DFT results

With DFT (r2SCAN), we obtain for Al-site Cd in 3C-AlN (1 of 27 replaced) a M_tot per cell of 0.999 μ_B and a max. atomic spin moment ms of 0.130 μ_B.
Calculations on a neutral Zr-on-Hf antisite defect in HfZrO₄ in Pc (supercell size: 24 atoms, reference: pure elements) with DFT (PBEsol) (remark: doubtful) yield a defect formation energy of 0.3 eV.
With DFT (PBEsol), we obtain for the neutral Mg self-interstitial in MgZn₅O₆ in P3m1 (36-atom supercell) a maximum change in position of a host atom of 0.745 angstrom.
With EAM (force field), we obtain for Ti2AgCu in P4mm (remark: doubtful: it relaxed to a cell whose proportions differ from the given one's by over 8%) a K0 of 97 GPa.
Calculations on a neutral N-site vacancy (next to 2 Ti and 4 Zr) in TiZrN₂ in P4/mmm (32-atom supercell) with DFT (r2SCAN) yield an average outward displacement of the defect's nearest neighbors of 0.037 angstrom and a maximum change in position of a host atom of 0.091 angstrom.
With Stillinger-Weber (force field), we obtain for Zn₅SSe₃Te in Imm2 (remark: without LO-TO splitting) a highest-frequency Γ mode without LO–TO splitting of 429 1/cm.
With DFT (PBE), we obtain for a (110) slab of half-Heusler NiMnSb in F-43m (6.3 Å thick layer) (remark: doubtful: the average over energy may be far from the value at the Fermi level itself, and can even change the other way) a spin polarization around the Fermi energy of 40.38 %.
With DFT (PBEsol), we obtain for CdSeO₃ in Pnma a unit cell dimension a of 6.285 angstrom, a b-axis lattice constant of 8.082 angstrom and a unit-cell parameter c of 5.320 angstrom. When CdSeO3 (Pnma) is measured, a = 6.277, b = 8.085, c = 5.294 Å (298 K, diffraction, on the paper's own axes).
Calculations on Si-site Bi (next to 4 C) in GeSi₂C₂Sn in P3m1 (1 of 8 replaced) with DFT-LDA (remark: doubtful: it includes the strain energy of another functional's geometry) yield a substitution energy of 2.5 eV.
With DFT (PBE), we obtain for the (11-20) surface of MnCu in R-3m (5.1 Å film) (remark: not the ground state) a N(E) within ~0.2 eV of EF of 0.812 states/eV per atom, a spin polarization around the Fermi energy of -26.03 % and a max. atomic spin moment ms of 3.812 μ_B.
With DFT (PBE), we obtain for a (010) slab of Ga₄AlAs₅ in Cm (6.1 Å thick layer) a mean distance to the closest neighbouring atom of 2.482 angstrom, a vertical distance between the film's topmost and bottommost nuclei of 4.559 angstrom and a separation of the closest pair of atoms of 2.458 angstrom.
With hybrid DFT (HSE06), we obtain for a (001) film of MgO (about 10 Å thick, with Cu for the outermost Mg) (remark: doubtful: this k-mesh is coarse for a metal) a WF of 5.9 eV.